First-principles data

formula; symmetry; case; theory; remark; result; measured
fcc Ca; Fm-3m, No. 225; +4.5% shear strain between [001] and [110]; r²SCAN; -; "electron-phonon coupling constant λ 0.125; 300 K electron mean free path 24.49 nm"; -
rock-salt HfC; Fm-3m; +1% biaxial strain in the (110) plane; GGA-PBEsol; -; "electron-phonon coupling constant λ 0.182; 300 K electron mean free path 22.77 nm"; -
Al2AgTi; P-6m2, No. 187; -; GGA-PBEsol; doubtful; electron-phonon coupling constant λ 0.341; -
AlCuAgTa; P4mm, No. 99; -; GGA-PBEsol; doubtful; electron-phonon coupling constant λ 0.187; -
PtIrMoW; Pmm2, No. 25; on the lattice of WMoIrCu; GGA-PBEsol; -; "electron-phonon coupling constant λ 0.264; 300 K electron mean free path 11.15 nm"; -
rock-salt ZrN; Fm-3m; -; GGA-PBEsol; -; "electron-phonon coupling constant λ 0.691; 300 K electron mean free path 6.094 nm"; electron–phonon coupling constant 0.6266 (by McMillan's formula)
LaZn; Pm-3m, No. 221; -; GGA-PBEsol; doubtful; "electron-phonon coupling constant λ 0.796; 300 K electron mean free path 3.000 nm"; -
B2 AuZn; Pm-3m; at 10 GPa; GGA-PBEsol; -; "electron-phonon coupling constant λ 0.453; 300 K electron mean free path 14.47 nm"; -
CaF2-type Ga2Pt; -; on the lattice of AuGa2; GGA-PBEsol; doubtful; electron-phonon coupling constant λ 0.872; -
Pt2La; Fd-3m, No. 227; on the lattice of YPt2; r²SCAN; -; "electron-phonon coupling constant λ 0.196; 300 K electron mean free path 10.32 nm"; -
Pt; Fm-3m; -; r²SCAN; -; "electron-phonon coupling constant λ 0.698; 300 K electron mean free path 5.057 nm"; electron–phonon coupling constant 0.6 (empirical, from tunnelling, Tc and specific heat)
gamma-AlTi; -; -1% uniaxial strain along [110]; GGA-PBEsol; -; "electron-phonon coupling constant λ 0.458; 300 K electron mean free path 4.954 nm"; -
B2 ScCd; Pm-3m; -; GGA-PBEsol; -; "electron-phonon coupling constant λ 0.258; 300 K electron mean free path 5.370 nm"; -
rock-salt TiC; Fm-3m; at 3 GPa; GGA-PBEsol; doubtful; electron-phonon coupling constant λ 0.191; -
AuNa; Fd-3m, No. 227; -; GGA-PBEsol; doubtful; electron-phonon coupling constant λ 0.355; -
WC-type NbN; P-6m2, No. 187; +2% uniaxial strain along [11-20], other dimensions held; GGA-PBEsol; doubtful; "electron-phonon coupling constant λ 0.104; 300 K electron mean free path 20.11 nm"; unstrained NbN (phase not stated): electron–phonon coupling constant 0.95 (femtosecond pump-probe reflectivity)